Na₃SnS₃ (space group R3̄, no. 148) was studied in the Bethe-Salpeter equation (on r2SCAN's bands), where its Eb^BSE (lowest singlet exciton) equals 0.493 eV, its E(first bright exciton) − E(S1) equals 0.000 meV, its total oscillator strength of the lowest bright exciton equals 1.16 per nm³, its oscillator strength of the first bright exciton along its strongest polarization direction equals 3.5 per nm³ and its exciton singlet–triplet splitting equals 385.8 meV.
AgNbS2 (space group P63/mmc) was studied in r²SCAN, where its magnetization M equals 0.00 Bohr magnetons per atom.
CaZnPCl (space group P6₃mc, no. 186) (temperature: 300) was studied in PET-MAD, anharmonic (SCPH), static frequency at 300 K, on a structure that the potential relaxed and DFT didn't, where its static-limit frequency of the softest q = 0 optical phonon at room temperature from SCPH with a machine-learned force field equals 42 cm-1.
Within r²SCAN, RbNaNb₂O₆ (space group Amm2, no. 38) (spin polarization neglected) is found to have a ΔEf of -2.71 eV/atom.
Within r²SCAN, LiCuO (space group F-43m) is found to have a volume of 9.7 A^3/atom. As measured, LiCuO (I4/mmm) has a volume of 11.50 Å³/atom (diffraction).
Within r2SCAN+rVV10, Cs₂SrH₂F₂ (space group Pbam, no. 55) is found to have a ΔEf of -1.93 eV/atom.
Within r²SCAN, BaTiO₃ (space group Cmc2₁, no. 36) is found to have a density of 5.95 g/cc, an energy above the lowest-energy combination of other phases of -40 meV/atom and a cohesive energy of the solid of 6.46 eV/atom. Experimentally, BaTiO3 (phase not stated) has a density of 5.9 g/cm³ (described as isotropic).
Ba₂SrI₆ (space group Immm, no. 71) was studied in r2SCAN+rVV10, where its frequency of the lowest-lying optical mode equals 35 cm-1 and its highest phonon frequency equals 127 cm-1.
rhombohedral BiI₃ was studied in r2SCAN+D4, where its ΔEf equals -0.53 eV/atom. In experiments on it, the formation enthalpy is -150 kJ/mol, or -0.389 eV/atom (298 K).
Within r2SCAN+rVV10, from the Fermi surface, HfCuSiAs (space group P4/nmm, no. 129) is found to have an average plasma frequency of 3.58 eV.
δ-ZrH2 (space group Fm-3m) was studied in r²SCAN, where its volume equals 9.2 A^3/atom. Measurements on ZrH2 (I4/mmm) find a volume of 9.25 Å³/atom (diffraction).
Within r2SCAN+rVV10, Li2SrNi2N2 (space group Cmmm) is found to have a volume of 13.1 A^3/atom.